Calculated properties

InScNa2Cl6 (space group R3), ε_[1-100] = +1.5%, uniaxial by HSEsol -> theoretical band gap 3.66 eV
MgPb3TeSSe2 (space group C2/m) by DFT-HSE06 -> theoretical smallest valence-to-conduction band gap at the same k-point 1.154 eV
Al2ZnO4 spinel (space group Fd-3m) by evGW0@PBEsol -> theoretical band gap 6.92 eV
WMn3O6 (space group R-3) by DFT-PBEsol (remark: not the ground state) -> total magnetic moment per atom 1.50 μB per atom
SnMg2SiN4 (space group I-42m) by PET-OMat-S (machine-learned potential) -> mean atomic volume 12.4 Å3/atom
CuCs2Te2 (space group C2/m) by DFT-HSE06 -> theoretical band gap 0.00 eV
Ni2GeS4 (space group Fd-3m), biaxially strained by +3% in the (001) plane, cell otherwise fixed by DFT-r2SCAN -> average DOS within approximately ±0.4 eV of the Fermi level 0.737 states/eV per atom, strain energy per atom 17.60 meV/atom, ⟨σ_∥⟩ (tension positive) 5.165 GPa
alpha-MoNiO4 (space group C2/m), +1.6% isotropic strain within the (001) plane by DFT-PBEsol -> mean atomic volume 12.1 Å3/atom
AlGa3In4As8 (space group P-4m2) by DFT-HSE06 -> strong-absorption edge at α = 10 × 10⁴ cm⁻¹ 2.203 eV, Im(ñ) at 193 nm 2.568
ordered Zn0.5Cd0.5Se2 (space group P2_1/c), +2.25% [001]/[010] shear strain by DFT-r2SCAN -> theoretical band gap 1.05 eV
Hf3PdNi2 (space group P4/mmm) by MACE-MPA-0 (machine-learned potential) -> ΔE_f -0.50 eV per atom
LaTlSeTe (space group R3m) by DFT-HSE06 -> mean atomic volume 35.3 Å3/atom
Cu2NiFe (space group I-4m2), in the FePtCu2 lattice by HSEsol -> total magnetic moment per atom 1.02 μB per atom
ScPdNS (space group P4/mmm) by DFT-PBEsol -> elastic tensor component C13 68.08 GPa, elastic tensor component C33 258.2 GPa, elastic tensor component C44 24.49 GPa, Poisson's ratio (Voigt–Reuss–Hill average) 0.334
ZrHfSiGe (space group P2_1/m) by optB88-vdW -> theoretical band gap 0.00 eV
C4H4N6S5 (space group P21/c) by r2SCAN+D4 -> electron effective mass m* 3.09 mₑ
Se2S (space group P1), -2.4% isotropic strain within the (001) plane by rev-vdW-DF2 -> mean atomic volume 27.9 Å3/atom
CoIrAl (space group F-43m) by DFT-r2SCAN -> average DOS within approximately ±0.2 eV of the Fermi level 0.592 states/eV per atom, ⟨v_F⟩ 3.096 10⁵ m/s, degree of spin polarisation around E_F -56.24 %, largest local spin magnetic moment μ_spin 2.129 μ_B
Ni3Mn3Y5Mg (space group Imm2) by MACE-MPA-0 (machine-learned potential) -> ΔE_f 0.00 eV per atom
NbMo2Ge2 (space group P4/mbm) by DFT-PBEsol -> softest optical mode frequency at q = 0 (negative if unstable) -66.29 cm^-1
WS2 (space group P-6m2), at 3 GPa by DFT (LDA) -> electron effective mass m* 0.54 mₑ
Y6PbGe3Si4 (space group P1) by DFT-r2SCAN -> mean atomic volume 22.2 Å3/atom
Au3PSe4 (space group Pmn2_1) by PET-MAD-S 1.6 (machine-learned potential) -> mean atomic volume 24.4 Å3/atom
InSbSSe2 (space group P3m1), ε_[11-20] = +0.5%, uniaxial by r2SCAN+rVV10 -> median of the optical transition energies 3.416 eV
D019 GaFe3 (space group P6_3/mmc), ε_[0001] = +1%, uniaxial by CHGNet 0.3.0 (machine-learned potential) -> strain energy per atom 0.469 meV/atom, uniaxial stress (+ tensile, − compressive) 1.290 GPa
Sc2SiSe (space group R-3m), ε_[11-20] = +1.5%, uniaxial by DFT-HSE06 -> average DOS within approximately ±0.2 eV of the Fermi level 0.129 states/eV per atom
GeC (space group P-4m2) by MS2 (remark: doubtful: it relaxed to a cell whose proportions differ from the given one's by over 8%) -> average DOS within approximately ±0.2 eV of the Fermi level 0.362 states/eV per atom
C14H4Cl6N4 (space group P-1) by HSE06+D3(BJ) -> theoretical smallest valence-to-conduction band gap at the same k-point 3.322 eV, G_H 5.95 GPa, VRH-averaged elastic modulus E 15.26 GPa, Poisson's ratio (Voigt–Reuss–Hill average) 0.282
AlB2-type CrB2 (space group P6/mmm), -1.5% isotropic strain within the (0001) plane by vdW-DF-cx -> average DOS within approximately ±0.2 eV of the Fermi level 0.731 states/eV per atom, ⟨v_F⟩ 2.937 10⁵ m/s, degree of spin polarisation around E_F 47.66 %, largest local spin magnetic moment μ_spin 0.735 μ_B [measured: CrB2 (P6/mmm): ordered moment = 0.5 μB (for Cr, in a cycloidal order, by neutron scattering, on a very thin sample)]
Mo2AgScO8 (space group P-3m1) by DFT-PBEsol -> softest optical mode frequency at q = 0 (negative if unstable) -51.93 cm^-1, ε_∞ (isotropic average) 4.114, static refractive index n(0) averaged over directions 2.028, linear birefringence (e-ray index minus o-ray index) -0.177
Zn3Cd4MgS8 (space group P3m1), ε_[0001] = +0.8%, uniaxial by MACE-MPA-0 (machine-learned potential) -> strain energy per atom 0.392 meV/atom, uniaxial stress (+ tensile, − compressive) 0.670 GPa
wurtzite ZnTe (space group P63mc), +3% biaxial strain in the (11-20) plane by TASK -> directional harmonic mean hole mass ⟨1/m_h*⟩⁻¹ 0.326 mₑ [measured: unstrained ZnTe (phase not stated): hole mass = 0.6 m_e (300 K, zincblende and wurtzite not distinguished)]